{"compound": "ScPS2", "space_group": "C2/c", "method": "DFT-PBEsol", "heat of formation [eV per atom]": -0.9}
{"compound": "HfTiS6", "space_group": "Pm", "method": "r²SCAN+D3(BJ)", "remark": "without LO-TO splitting", "highest phonon wavenumber at q = 0 (without LO–TO splitting) [1/cm]": 576}
{"compound": "anatase titanium dioxide", "space_group": "I41/amd", "system": "+2% biaxial strain in the (100) plane", "method": "rigid-ion Morse (force field)", "volume [Å^3/atom]": 12, "expt.": "unstrained TiO2 (I41/amd): volume 11.36 Å³/atom (diffraction)"}
{"compound": "PdSbTi6", "space_group": "Pm-3", "method": "DFT-PBEsol", "compression modulus [GPa]": 138}